First-principles data

LAK gives TaVO5 (Pmc21) (+1.5% biaxial strain in the (001) plane) a CBM effective mass of 1.78 mₑ.

r2SCAN predicts that LiMgPdSn (P4222) has a mean atomic volume of 17.2 Å³/atom. Measurements on LiMgPdSn (F-43m) find a volume of 16.54 Å³/atom (diffraction).

rev-vdW-DF2 gives VWIn (P3m1) an electronic density of states near the Fermi level (within about 0.2 eV) of 0.304 states/eV per atom and a mean Fermi velocity ⟨vF⟩ of 4.599 10⁵ m/s.

r2SCAN+rVV10 gives HfPtSe2Te2 (P-3m1) a cell parameter a of 3.824 Å, a c-axis lattice parameter of 12.10 Å, a crystal density of 8.528 g/cm^3 and an average nearest-neighbour interatomic distance of 2.697 Å.

HSE06+D3(BJ) gives C2HCl5 (Pnma) (+1.6% uniaxial strain along [001]) a CBM effective mass of 1.80 mₑ.

PBEsol predicts that Ir2Ni4Ga2C (P4/mmm) has a calculated energy gap of 0.00 eV.

vdW-DF2 predicts that TaTiVWS8 (P2/m) has a net spin moment of 0.13 μ_B/atom.

N12 predicts that CdHg3STe3 (Amm2) has a mean atomic volume of 32.8 Å³/atom.

r2SCAN+D3(BJ) gives NbMo2Se4Te2 (P-6m2) (uniaxial [11-20] strain of +0.8%) a cell parameter a of 3.378 Å, a c-axis lattice parameter of 20.91 Å, a crystal density of 6.837 g/cm^3, an average nearest-neighbour interatomic distance of 2.620 Å, a shortest bond length from Te to its first coordination sphere of 2.780 Å and a d_max from Te to its first coordination shell of 2.781 Å.

rVV10 gives Hg4SnS4Te (R3m) (in the unit cell of Pb4SnS4Te) (remark: doubtful) an electronic density of states near the Fermi level (within about 0.2 eV) of 0.293 states/eV per atom.

r2SCAN gives SnClF3 (Cmcm) (at p = 3 GPa) a CBM effective mass of 0.52 mₑ.

PBEsol predicts that BiAsO4 (I41/amd) (in the unit cell of BiTaO4) has a strong-absorption onset (α = 10 μm⁻¹) of 3.074 eV, a reflectance at 589 nm of 18.71 %, a refractive index n (λ = 589 nm) of 2.524, an extinction coefficient k at 589 nm of 0.000, a refractive index n (λ = 193 nm) of 2.022 and an extinction coefficient k at 193 nm of 1.140. When unstrained BiAsO4 (tetrarooseveltite, scheelite type, I41/a) is measured, the refractive index is 2.2 (at 589 nm, mean index).

PET-MAD-S 1.6 (machine-learned potential) gives ordered Si0.75Ge0.25C (Cm) (Cm chemical order, 33% hetero-pairs) a formation energy per atom of -0.16 eV per atom.

PBEsol predicts that SrCaIrAuIn4 (P1) (+1% biaxial strain in the (001) plane) has a calculated energy gap of 0.00 eV.

HSE06 predicts that In3GaAl6As6Sb4 (C2) (-1% uniaxial strain along [100]) has a calculated lowest direct bandgap of 1.361 eV, an energy relative to the unstrained structure of 0.559 meV per atom and a σ_uniaxial (tensile > 0) of -0.623 GPa.

PBEsol gives ordered MnPt5As0.5P0.5 (I4/mmm) (FM spin arrangement) a net spin moment of 0.64 μ_B/atom.